Calculated properties

[r2SCAN meta-GGA] Rb₂In₂B₂P₄O₁₆(OH)₂ [P1̄, no. 2]: energy of formation = -2.30 eV/atom
[r2SCAN meta-GGA] B3 beryllium selenide, anion: Se: energy of hydrolysis to H2Se = -1.51 eV per H₂O
[r2SCAN+rVV10] (112̄0)-oriented alpha-zirconium surface: work function = 3.15 eV; vs expt.: Zr (P63/mmc): work function = 4.05 eV (photoelectric measurement)
[r2SCAN+rVV10] CaNi4Zn [P-6m2]: energy of formation = -0.15 eV/atom
[r2SCAN meta-GGA] RaNb₈O₁₄ [Pbam, no. 55]: shear modulus = 114 GPa, Young's modulus = 286 GPa
[r2SCAN+U+rVV10] CuZn(OH)₃Cl [P2₁/m, no. 11]: bulk modulus = 47 GPa
[r2SCAN meta-GGA] Dy₂InSe [P6₃/mmc, no. 194], neutral missing In atom, In-rich: defect formation energy = 2.26 eV
[r2SCAN+rVV10] rock-salt lutetium bismuthide [Fm3̄m, no. 225]: density = 10.87 g/cm³, energy above competing phases = -300 meV/atom, cohesive energy = 4.50 eV/atom, states at Fermi level = 0.11 per eV per atom
[r2SCAN+U ΔSCF, scaled to measurement] LaSi3N5 [P212121]: estimated energy of Ce³⁺'s lowest 4f-5d absorption = 3.51 eV
[DFT-LDA] HoGeSi [Cmcm]: bulk modulus = 92 GPa
[r2SCAN meta-GGA] Zr₃Sn [I4̄, no. 82]: calculated band gap = 0.00 eV; vs expt.: Zr3Sn (A15, Pm-3n): band gap = 0 eV (a metal, no gap)
[r2SCAN+rVV10] (001)-oriented Pb₂HfF₈ surface [C2/m, no. 12]: surface energy = 0.27 J/m2
[r2SCAN meta-GGA] Co2AlGe [Fm-3m], (211) surface: work function = 4.48 eV
[r2SCAN meta-GGA] Nb₄AlGeC₂ [P6̄m2, no. 187]: net moment = 0.00 μB/atom
[HSE06 hybrid DFT] Sr₇PbTi₁₂O₃₂ [Cm, no. 8]: net moment = 0.00 μB/atom
[HSEsol] BaMg₁₁Zn₁₂Se₂₄ [Pm, no. 6]: net moment = 0.00 μB/atom
[r2SCAN meta-GGA] PbZn₂GeN₄ [Pmn2₁, no. 31]: net moment = 0.00 μB/atom
[r2SCAN+rVV10] Y₂FeCrO₆ [P2₁/c, no. 14]: largest atomic moment = 3.85 μB, magnetisation = 0.21 T, lead of parallel spins over the best other order = -80 meV per magnetic atom
[r2SCAN meta-GGA] Ni₁₅ZnGe₄ [P4/mmm, no. 123], neutral missing Zn atom: change of the net moment by a vacancy = 1.42 μB
[r2SCAN+rVV10] Na₆Cd₇S₁₀ [Cm, no. 8]: net moment = 0.00 μB/atom
[r2SCAN meta-GGA] (321)-oriented Ir₃Sn₇ surface [Im3̄m, no. 229]: work function = 4.47 eV
[r2SCAN meta-GGA] (110)-oriented Cu₃AsS₄ surface [Pmn2₁, no. 31]: surface energy = 0.26 J/m2
[r2SCAN meta-GGA] (111)-oriented Mn₂Co₂₁B₆ surface [Fm3̄m, no. 225] (remark: on the Co side of (111), next to Co): barrier to splitting gaseous H2 in r2SCAN = 0.03 eV
[r2SCAN meta-GGA] KGaGe [P6₃/mmc, no. 194]: shear modulus = 26 GPa, Young's modulus = 61 GPa
[r2SCAN meta-GGA] (100)-oriented Au₃HfTe₄ surface [P4̄3m, no. 215]: work function = 5.00 eV
[r2SCAN meta-GGA] TaBeZn [Imma]: bulk modulus = 175 GPa
[r2SCAN+U] NiAs₂O₄ [P4₂/mbc, no. 135]: elongation of the equilibrium shape = 1.85, flatness of the equilibrium shape = 1, share of the equilibrium shape on its main form of face = 52 %, mean surface energy of the equilibrium shape = 0.44 J/m², formation energy of a 5 nm particle = -1.306 eV per atom, sphericity of the equilibrium shape = 0.86
[B3LYP] In₈GeSi₇O₂₈ [Cm, no. 8]: density = 4.99 g/cm³, energy above competing phases = 2 meV/atom
[the study of doping limits (r2SCAN+rVV10, against HSE06's band edges)] Tl₂Cu₂GeSe₄ [Fmm2, no. 42]: n-type doping limit below the conduction-band bottom = 0.21 eV, p-type doping limit above the valence-band top = 0.21 eV
[r2SCAN meta-GGA] Dy₂Tm₃S₆ [C2/m, no. 12]: energy of formation = -2.36 eV/atom
[r2SCAN+rVV10] Hg₂CdSeS₂ [I4̄m2, no. 119]: energy of formation = -0.40 eV/atom
[r2SCANh] Ba₇Cu₁₆MnO₁₆ [I4̄2m, no. 121]: density = 6.02 g/cm³, energy above competing phases = 67 meV/atom